How well do first-principles methods describe CeInOS2 (P4/nmm)?

Volume. Calculations give 19.94 Å³/atom with DFT (r2SCAN). In the lab it is 20.14 Å³/atom (300 K, diffraction) and 20.07 Å³/atom (150 K, diffraction).